Simulation summary

formula & symmetry & system & theory & result & experimental value \\
\hline
paraelectric LiNbO₃ & - & - & PBEsol & formation energy from the elements -2.60 eV atom⁻¹ & LiNbO3 (rhombohedral, R3c): formation enthalpy = -1342 kJ/mol (powder, 298 K, oxide melt solution calorimetry with thermochemical cycle) \\
ordered Sn₀.₅Ge₀.₅Sb₂S₄ & C2/m, no. 12 & - & HSE06@PBE & calculated lowest direct bandgap 0.782 eV & - \\
BiSbSe₂Te & R3m, no. 160 & - & PET-OMat-S+D3(BJ) (machine-learned potential) & formation energy from the elements -0.28 eV atom⁻¹ & - \\
Li3VO4 & Pmn21 & at 3 GPa & PBEsol & V/N 10.1 A^3/atom & Li3VO4 (Pmn21) at ambient pressure: volume = 10.65 Å³/atom (diffraction) \\